Task: estimate the LDA result for BaIrCu2 (space group R-3m).
Answer: density of states within about 0.2 eV of the Fermi level 0.544 states/eV per atom and mean Fermi velocity 4.121 10⁵ m/s

Q: What does SCAN+rVV10 give for ω-molybdenum?
A: The density of states within about 0.2 eV of the Fermi level is 1.268 states/eV per atom and the mean Fermi velocity is 4.263 10⁵ m/s.

Q: What does GGA-PBEsol give for SbNiCl6 (space group R-3) (pressure: 3 GPa)?
A: The density of states within about 0.2 eV of the Fermi level is 0.334 states/eV per atom, the spin polarisation near the Fermi level is -31.33 % and the largest spin moment on one atom is 1.073 μB.

Q: What does r2SCAN+rVV10 give for YCu3B2 (space group P6/mmm)?
A: The density of states within about 0.2 eV of the Fermi level is 0.464 states/eV per atom.

Task: estimate the LAK result for Hf3Fe (space group Cmcm).
Answer: density of states within about 0.2 eV of the Fermi level 1.035 states/eV per atom

Task: estimate the r²SCAN result for TaC (space group P-62m) (-2% biaxial strain in the (10-10) plane).
Answer: density of states within about 0.2 eV of the Fermi level 0.578 states/eV per atom, energy relative to the unstrained cell 8.242 meV/atom and mean in-plane stress, positive in tension -6.319 GPa

Q: What does rev-vdW-DF2 give for ZrTa2S2Se4 (space group P3m1)?
A: The density of states within about 0.2 eV of the Fermi level is 0.660 states/eV per atom.

Task: estimate the GGA-PBEsol result for Hf3Cr2C2N3 (space group I4mm).
Answer: density of states within about 0.2 eV of the Fermi level 0.380 states/eV per atom, spin polarisation near the Fermi level 34.93 % and largest spin moment on one atom 2.674 μB

Q: What does GGA-PBEsol give for Sc5Pt4Sn (space group P4/mmm) (uniaxial strain ∥ [100]: +1.6%)?
A: The density of states within about 0.2 eV of the Fermi level is 0.651 states/eV per atom.

Q: What does MS1 give for W2TiSi2C5 (space group P3m1) (remark: doubtful: the average over energy may be far from the value at the Fermi level itself, and can even change the other way)?
A: The density of states within about 0.2 eV of the Fermi level is 0.463 states/eV per atom.

Q: What does r2SCAN+rVV10 give for ordered PbGe0.4Sn0.6 (space group Imm2)?
A: The density of states within about 0.2 eV of the Fermi level is 0.192 states/eV per atom.

Task: estimate the GGA-PBEsol result for LaCuCoP2 (space group I-4m2).
Answer: density of states within about 0.2 eV of the Fermi level 0.501 states/eV per atom

Q: What does r2SCAN+rVV10 give for Ir3Si (space group I4/mcm) (+4.5% biaxial strain in the (001) plane, other dimensions held)?
A: The density of states within about 0.2 eV of the Fermi level is 0.727 states/eV per atom.

Task: estimate the r2SCAN+SOC result for HfZr2CoNi2Al3 (space group Amm2) (+1% (001) biaxial strain).
Answer: density of states within about 0.2 eV of the Fermi level 0.631 states/eV per atom, energy relative to the unstrained cell 2.243 meV/atom and mean in-plane stress, positive in tension 2.291 GPa

Task: estimate the LDA result for BaSrMg2Si2 (space group P4mm) (-2.4% uniaxial strain along [100]).
Answer: density of states within about 0.2 eV of the Fermi level 0.108 states/eV per atom, energy relative to the unstrained cell 3.881 meV/atom and uniaxial stress, positive in tension -2.023 GPa

Task: estimate the r²SCAN result for Zn3SiO (space group Imma).
Answer: density of states within about 0.2 eV of the Fermi level 0.150 states/eV per atom

Q: What does GGA-PBEsol give for MnAu5Ag2 (space group I4/mmm)?
A: The density of states within about 0.2 eV of the Fermi level is 0.322 states/eV per atom, the spin polarisation near the Fermi level is -11.18 %, the largest spin moment on one atom is 3.990 μB, the orbital moment of the most magnetic element is -0.012 μB, the shear modulus (Hill average) is 36.64 GPa and the Young's modulus (Hill average) is 101.7 GPa.

Q: What does LDA (VWN) give for HfTa (space group Pm-3m) (-2.25% (001) biaxial strain)?
A: The density of states within about 0.2 eV of the Fermi level is 1.792 states/eV per atom and the mean Fermi velocity is 4.393 10⁵ m/s.

Task: estimate the MS-PBEl result for Ta2WB6 (space group R-3m) (uniaxial strain ∥ [11-20]: -2%).
Answer: density of states within about 0.2 eV of the Fermi level 0.340 states/eV per atom, energy relative to the unstrained cell 6.034 meV/atom and uniaxial stress, positive in tension -10.68 GPa

Q: What does r²SCAN give for CaCuAsF (space group P4/nmm) (uniaxial strain ∥ [100]: +0.5%)?
A: The density of states within about 0.2 eV of the Fermi level is 0.385 states/eV per atom, the energy relative to the unstrained cell is 0.188 meV/atom and the uniaxial stress, positive in tension is 0.297 GPa.

Task: estimate the r²SCAN result for HfMoZr2Si4 (space group Pmmm) (in the unit cell of HfMoW2Si4).
Answer: density of states within about 0.2 eV of the Fermi level 0.443 states/eV per atom

Task: estimate the GGA-PBEsol result for AsCu3 (space group Pm-3m).
Answer: density of states within about 0.2 eV of the Fermi level 0.289 states/eV per atom

Q: What does vdW-DF give for TaCuTe2 (space group P21/m)?
A: The density of states within about 0.2 eV of the Fermi level is 0.303 states/eV per atom.

Q: What does AM05 give for MnCo3 (space group P63/mmc)?
A: The density of states within about 0.2 eV of the Fermi level is 1.608 states/eV per atom, the spin polarisation near the Fermi level is 34.91 % and the largest spin moment on one atom is 0.546 μB.
Experiment gives Co0.75Mn0.25 (alloy, Fm-3m) an ordered moment of 0.6 μB (for Co, average moment).